Computed values

| Formula | Space group | System | Method | Remark | Result | experimental value |
|---|---|---|---|---|---|---|
| Pt3ZnGa2 | P4/mmm | - | DFT-r2SCAN | - | energy of formation -0.55 eV per atom | - |
| Na3LiB2F10 | C2/m | - | DFT-r2SCAN | - | mean electron mass 0.65 electron masses | - |
| MgGaAlSeS2Te | P1 | - | DFT-r2SCAN | - | lattice constant a 5.674 Å; lattice constant b 5.930 Å; lattice constant c 6.580 Å; density 3.633 g/cm³; mean distance to the nearest neighbour 2.369 Å | - |
| orthorhombic SbNbO4 | Cmc2_1, #36 | -0.8% biaxial strain in the (001) plane | SG4 | - | energy relative to the unstrained cell 1.335 meV/atom; mean in-plane stress, positive in tension -1.784 GPa | - |
| 1T-TaSe2 | - | +2% uniaxial strain along [1-100] | rev-vdW-DF2 | without LO-TO splitting | top optical phonon 256 cm⁻¹ | - |
| MnNi2Ga | P4/mmm | on the lattice of MnIr2Ga | DFT-r2SCAN | - | net moment 1.32 μB per atom | unstrained MnNi2Ga (Fm-3m): saturation moment per atom = 1.04 μB |
| tetragonal Cu3UO4 | I4/mmm, #139 | - | DFT-r2SCAN | - | volume 11.2 Å³ per atom | - |
| chalcopyrite CuInSe2 | - | -0.8% uniaxial strain along [110] | DFT-r2SCAN | - | volume 24.5 Å³ per atom | unstrained CuInSe2 (I-42d): volume = 24.29 Å³/atom (diffraction) |
| monoclinic MgCuGaSe3 | Cm, #8 | - | evGW0@r2SCAN | - | calculated smallest direct gap 1.201 eV | - |
| orthorhombic Mg2LiCuV2O8 | Amm2, #38 | - | r2SCAN+D3(BJ)-ATM | - | mean electronic relative permittivity 4.442; long-wavelength refractive index (mean over directions) 2.108 | - |
| tetragonal PbTiO3 | P4mm | - | DD-RSH-CAM | - | calculated band gap 3.60 eV | - |
| trigonal AuCuAg | P3m1, #156 | - | r2SCAN+SOC | doubtful: it includes the strain energy of another functional's geometry | energy of formation 0.03 eV per atom | - |
| orthorhombic Cu2SnS3 | Imm2, #44 | +1% biaxial strain in the (001) plane | DFT-HSE06 | doubtful | calculated smallest direct gap 0.576 eV | - |
| monoclinic InAlB2P4 | Pm, #6 | - | DFT-r2SCAN | - | lowest optical phonon at the zone centre (negative if imaginary) 64.12 cm⁻¹ | - |
| cubic perovskite CsYbCl3 | Pm-3m, #221 | +1.6% uniaxial strain along [110] | DFT-r2SCAN | without LO-TO splitting | top optical phonon 238 cm⁻¹ | - |
| trigonal MgO | P3m1, #156 | +2.4% shear strain between [1-100] and [11-20] | DFT-HSE06 | - | calculated band gap 5.22 eV | unstrained MgO (rock salt, Fm-3m): band gap = 7.83 eV |
| tetragonal Ta2NbRh | P4/mmm, #123 | - | PET-OMat-S (machine-learned potential) | - | shear modulus (Hill average) 67.61 GPa; Young's modulus (Hill average) 182.8 GPa; elastic constant C11 296.5 GPa; elastic constant C12 167.4 GPa; elastic constant C13 160.4 GPa; elastic constant C33 283.6 GPa | - |
| tetragonal SrRh2B2N | I4/mmm, #139 | - | DFT-PBEsol | - | elastic constant C33 340.1 GPa; elastic constant C44 76.06 GPa; Poisson's ratio (Hill average) 0.324; longitudinal speed of sound in a polycrystal 6.300 km/s; transverse speed of sound in a polycrystal 3.214 km/s; elastic Debye temperature 464.1 K | - |
| orthorhombic MnNi5 | Cmmm, #65 | on the lattice of TaNi5 | DFT-PBEsol | - | net moment 1.05 μB per atom | - |
| tetragonal TaTiNb4Si4 | P4/m, #83 | +1% biaxial strain in the (001) plane, other dimensions held | DFT-HSE06 | - | density of states within about 0.2 eV of the Fermi level 0.407 states/eV per atom; energy relative to the unstrained cell 4.970 meV/atom; mean in-plane stress, positive in tension 4.922 GPa | - |
| RuSn | P213 | - | HISS | - | calculated band gap 0.61 eV | - |
| alpha-TiPt | - | - | MEAM (force field) | - | lowest optical phonon at the zone centre (negative if imaginary) 95.42 cm⁻¹ | - |
| monoclinic Ba2YAu5S6 | C2/m, #12 | - | DFT-PBEsol | - | hole mass (harmonic mean over directions) 0.495 m_e; shear modulus (Hill average) 18.26 GPa; Young's modulus (Hill average) 49.43 GPa; Poisson's ratio (Hill average) 0.353; longitudinal speed of sound in a polycrystal 3.128 km/s | - |
| NbWVC3 | Cm | - | DFT-PBEsol | - | volume 10.3 Å³ per atom | - |
| tetragonal Rb2TlPO4 | I-42m, #121 | - | DFT-HSE06 | - | energy of formation -1.91 eV per atom | - |
| tetragonal ZrTiCu | P4/nmm, #129 | - | DFT-PBEsol | - | resistivity times mean free path, ρλ (in the basal plane) 12.37 10⁻¹⁶ Ω m²; resistivity times mean free path, ρλ (along c) 19.41 10⁻¹⁶ Ω m²; Poisson's ratio (Hill average) 0.337; longitudinal speed of sound in a polycrystal 5.264 km/s; transverse speed of sound in a polycrystal 2.613 km/s; elastic Debye temperature 341.9 K | - |
| orthorhombic InGa6P7 | Imm2, #44 | - | DFT (LDA) | - | hole mass (harmonic mean over directions) 0.218 m_e | - |
| monoclinic BaCd2C3N6 | C2/m, #12 | - | PET-OMAD-S (machine-learned potential) | - | shear modulus (Hill average) 20.81 GPa; Young's modulus (Hill average) 57.15 GPa; highest zone-centre vibration of the computed cell 2021 cm⁻¹; energy of mixing from CdCN2 and BaCN2 in the R-3m structure 6.922 meV/atom; Poisson's ratio (Hill average) 0.373; longitudinal speed of sound in a polycrystal 4.774 km/s | - |
| rhombohedral InAlN2 | R3m, #160 | - | DFT-PBEsol | without LO-TO splitting | top optical phonon 769 cm⁻¹ | - |
| MgSi | Pnma | - | LAK | - | density of states within about 0.4 eV of the Fermi level 0.236 states/eV per atom | - |
| rhombohedral Ca2AsPS6 | R3, #146 | - | mBEEF | doubtful: it includes the strain energy of another functional's geometry | energy of formation -1.06 eV per atom | - |
| monoclinic Ca3WO6 | C2/m, #12 | +1.5% uniaxial strain along [100] | DFT-r2SCAN | without LO-TO splitting | top optical phonon 820 cm⁻¹ | unstrained Ca3WO6 (P21/c): highest zone-centre phonon = 811 cm⁻¹ (powder, Raman) |